rhombohedral indium(II) selenide, atomically thin sheet, N = 2 layers by optB88-vdW => direction-averaged hole mass mh (harmonic mean) 2.338 mₑ
monoclinic yttrium orthotantalate [P2₁], (001) face, 16.1 Å thick layer by r²SCAN => ionization potential 3.68 eV
In5GaAs3Sb3 [Pm] by PET-MAD-S 1.6 (machine-learned potential) => formation energy per atom -0.28 eV per atom
trigonal disodium peroxide [P31m], P atom occupying an O lattice site (P(O)) (site 1 of 2), 1 in every 18 substituted by r²SCAN => cell parameter a 6.278 Å, cell length c 4.499 Å, average distance from the dopant site to its nearest neighbor 1.645 Å, change in average atomic volume 6.156 %
LiAgF2 [Pmn21], (110) surface, 8.5 Å film by PBE => calculated smallest valence-to-conduction band gap at the same k-point 1.808 eV
hexagonal WSiC₂ [P6₃mc] by PET-OMAD-S (machine-learned potential) => arithmetic mean of the Voigt and Reuss shear moduli 77.20 GPa, Young's modulus (Voigt–Reuss–Hill average) 207.8 GPa, C11 338.8 GPa, C12 149.2 GPa, C13 153.5 GPa, C33 453.4 GPa
pyrite-type platinum dibismuthide [Pa-3] by SevenNet-0 (machine-learned potential) => average volume per atom 26.6 Å3/atom [observed: volume = 25.08 Å³/atom (diffraction)]
A15 GaNb₃, neutral interstitial H atom (Hᵢ), 32-atom simulation cell by r2SCAN+SOC => electronic DOS in a window of about ±0.4 eV centered on the Fermi energy 1.104 states/eV per atom
monoclinic ordered In₀.₇₅Ga₀.₂₅Se₀.₇₅S₀.₂₅ [Pm], atomically thin sheet, N = 2 layers by HSE06@PBE => calculated E_gap 1.74 eV
monoclinic ordered InGa₀.₅Al₀.₅O₃ [Cm], neutral O vacancy (V(O)) (site 1 of 6), 30-atom simulation cell by PBEsol => largest displacement of a host atom 0.225 Å
trigonal ordered In₀.₅Ga₀.₅P [P3m1] by LDA => calculated widest DOS gap near the Fermi level EF 0.305 eV, calculated E_LUMO − E_HOMO 0.305 eV [observed: In0.5Ga0.5P (alloy, F-43m): band gap = 1.9 eV (295 K)]
Al2PAs [R3m], (11-20) surface, 9.9 Å film by HSEsol => calculated smallest valence-to-conduction band gap at the same k-point 1.935 eV